Relaxed structures from a DFT study of interstitial C in GeO2 (P3121)

They can include metastable forms and reference structures, such as a clean host or a free molecule. Learned potentials proposed many of the starting structures, and made any amorphous part.

A periodic cell (CGe24O48, charge +2), relaxed in r2SCAN with forces of up to 0.91 eV/Å left:
73
Lattice="-4.9875 -8.6387 0 -9.9751 0 0 0 0 -11.3487" pbc="T T T"
Ge -5.996 -1.897 -11.332
Ge -13.529 -6.223 -11.246
Ge -10.951 -2.083 -11.228
C -10.904 -5.747 -10.928
O -6.728 -0.354 -10.888
O -1.589 -0.454 -10.836
O -4.165 -4.663 -10.739
O -8.605 -7.347 -9.968
O -6.304 -2.986 -9.975
O -13.762 -7.342 -9.912
O -11.334 -3.158 -9.924
O -11.129 -6.04 -9.74
Ge -7.781 -0.096 -9.498
Ge -2.654 -0.105 -9.487
Ge -5.282 -4.299 -9.411
O -6.314 -5.659 -8.982
O -8.877 -1.369 -9.003
O -3.829 -1.321 -8.999
Ge -11.218 -4.283 -8.445
O -11.669 -8.511 -8.116
O -9.413 -4.029 -8.056
O -6.743 -8.329 -8.016
O -4.37 -3.886 -7.948
Ge -6.185 -6.726 -7.589
Ge -8.736 -2.49 -7.64
Ge -3.721 -2.3 -7.551
O -7.055 -2.735 -7.105
O -4.53 -6.886 -7.009
O -2.042 -2.479 -7.013
O -9.605 -7.211 -6.765
Ge -11.317 -7.58 -6.724
O -7.041 -6.062 -6.175
O -9.444 -1.639 -6.217
O -4.582 -1.554 -6.198
O -12.053 -6.149 -6.044
Ge -6.226 -1.986 -5.775
Ge -8.691 -6.19 -5.665
Ge -1.128 -1.77 -5.674
Ge -3.805 -6.117 -5.612
O -6.845 -0.256 -5.42
O -9.24 -4.595 -5.24
O -4.299 -4.502 -5.159
O -1.801 -0.21 -5.18
O -11.255 -2.831 -4.254
O -13.897 -7.213 -4.213
O -6.343 -2.796 -4.226
O -8.837 -7.233 -4.085
Ge -12.788 -8.505 -3.839
Ge -10.146 -4.106 -3.795
Ge -7.616 -8.59 -3.655
Ge -5.261 -4.105 -3.711
O -11.024 -5.565 -3.284
O -6.238 -5.51 -3.295
O -8.729 -1.208 -3.254
O -3.695 -1.244 -3.18
O -11.426 -8.27 -2.756
Ge -10.214 -7.014 -2.763
O -9.005 -3.856 -2.492
O -6.512 -8.148 -2.384
O -4.197 -3.844 -2.343
Ge -5.941 -6.553 -1.903
Ge -8.449 -2.307 -1.87
Ge -3.466 -2.338 -1.786
O -9.146 -7.432 -1.462
O -6.751 -2.507 -1.467
O -4.287 -6.81 -1.384
O -1.784 -2.618 -1.389
O -6.893 -5.869 -0.555
O -11.834 -5.93 -0.523
O -9.275 -1.814 -0.404
O -4.297 -1.669 -0.381
Ge -8.464 -6.489 -0.116
O -9.773 -5.237 -0.021
